Computed values

GGA-PBEsol predicts that In₃PAs₂ (space group Imm2) has a bulk elastic modulus of 59 GPa.
r²SCAN gives Au₅Sr (space group P6/mmm) an average volume per atom of 21.4 Å³/atom. Experimentally, it has a volume of 21.10 Å³/atom (diffraction).
SevenNet-0 (machine-learned potential) predicts that SnV₆Ge (space group Pm-3) (+3% equibiaxial strain in (001)) has a strain energy per atom of 14.54 meV atom⁻¹ and a mean biaxial stress (tension positive) of 5.686 GPa.
GGA-PBEsol gives Sc₃GaN₄ (space group P-43m) a softest optical mode frequency at q = 0 (negative if unstable) of 201.6 cm-1.
PBE+D3(BJ) gives β-gallium monosulfide (-1% equibiaxial strain in (0001)) (remark: without LO-TO splitting) an ω_max(Γ) of 376 cm-1. When unstrained GaS (layered hexagonal, P63/mmc) is measured, the highest zone-centre phonon is 359 cm⁻¹ (Raman spectroscopy).
CHGNet 0.3.0+D3(BJ) (machine-learned potential) predicts that CdSnO₂ (space group P4mm) (under 3 GPa pressure) has an average volume per atom of 14.5 Å³/atom.
AM05 gives Al₂GaB₃N₆ (space group P3m1) (+4.5% [11-20]/[1-100] shear strain) a theoretical Eg (direct) of 3.536 eV.
PET-OMAD-S+D3(BJ) (machine-learned potential) gives MoWS₂Se₂ (space group P-6m2) an average volume per atom of 17.5 Å³/atom.
LDA gives BaAu5 (space group P6/mmm) (+4.5% uniaxial strain along [1-100], other dimensions held) a theoretical energy band gap of 0.00 eV. In the lab, unstrained BaAu5 (P6/mmm) shows a band gap of 0 eV (a metal, no gap).
GGA-PBEsol gives WC-type tantalum(III) nitride (+0.5% equibiaxial strain in (0001)) a softest optical mode frequency at q = 0 (negative if unstable) of 526.2 cm-1.
GFN1-xTB (tight binding) predicts that GeSi2N4 (space group Imma) (+0.8% biaxial strain in the (001) plane) has an electron band mass of 0.35 m₀.
PET-MAD-S 1.6 (machine-learned potential) predicts that Cu₃NaS₂ (space group C2/m) has an average volume per atom of 16.4 Å³/atom.
GGA-PBEsol predicts that Ta₂RuFePb₄O₁₂ (space group I4/mmm) (uniaxial strain ∥ [100]: -2%) has a unit-cell edge length c of 16.13 Å, a D_calc of 10.10 g/cm3, a mean nearest-neighbour distance of 2.109 Å, a minimum first-shell distance around Pb of 2.645 Å, a longest Pb bond length in the first coordination shell of 3.015 Å and a mean transverse strain ε_trans of 0.707 %.
PET-OMat-S (machine-learned potential) predicts that Al₃CuIr (space group P3m1) has a softest optical mode frequency at q = 0 (negative if unstable) of 130.2 cm-1.
MACE-MPA-0 (machine-learned potential) gives Zn₁₃Fe (space group C2/m) (+2% equibiaxial strain in (001)) a strain energy per atom of 4.035 meV atom⁻¹ and a mean biaxial stress (tension positive) of 2.152 GPa.
GGA-PBE gives omega-titanium (-0.8% equibiaxial strain in (11-20)) an average volume per atom of 17.0 Å³/atom. Experimentally, unstrained Ti (P63/mmc) has a volume of 17.66 Å³/atom (diffraction).
rev-vdW-DF2 predicts that Si₇C₄Ge₃ (space group R3m) (under 3 GPa pressure) has an average volume per atom of 14.0 Å³/atom.
HSE06@PBE gives Mg₂Pb₂Li₂O₅ (space group P-3m1) a theoretical energy band gap of 1.00 eV.
PET-OMat-S (machine-learned potential) gives Cu3AsSe4 (space group I-42m) (-1.5% uniaxial strain along [001]) a strain energy per atom of 0.608 meV atom⁻¹ and a longitudinal stress in uniaxial tension (+) or compression (−) of -0.578 GPa.
PBE+U gives Eu2Pd7P4 (space group Pmn21) an a of 4.062 Å, a lattice parameter b of 9.930 Å and a unit-cell edge length c of 11.20 Å.
LDA predicts that SnSi₇C₈ (space group Pm) has a reciprocal of the direction-averaged inverse hole effective mass of 0.673 m₀.
GGA-PBE predicts that AlInO₃ (space group P6₃/mmc) (+1% equibiaxial strain in (10-10)) has a unit-cell edge length c of 12.14 Å, a D_calc of 5.550 g/cm3, a mean nearest-neighbour distance of 1.961 Å, a minimum first-shell distance around Al of 1.890 Å, a longest Al bond length in the first coordination shell of 1.917 Å and a strain perpendicular to the (10-10) plane of -0.926 %.
GGA-PBE gives MgCdSn2O4 (space group P4mm) a reciprocal of the direction-averaged inverse hole effective mass of 1.430 m₀.
WC gives rocksalt calcium monotelluride (space group Fm-3m) (uniaxial strain ∥ [001]: +2%) a theoretical energy band gap of 1.42 eV. When unstrained CaTe (Fm-3m) is measured, the optical gap is 4.1 eV.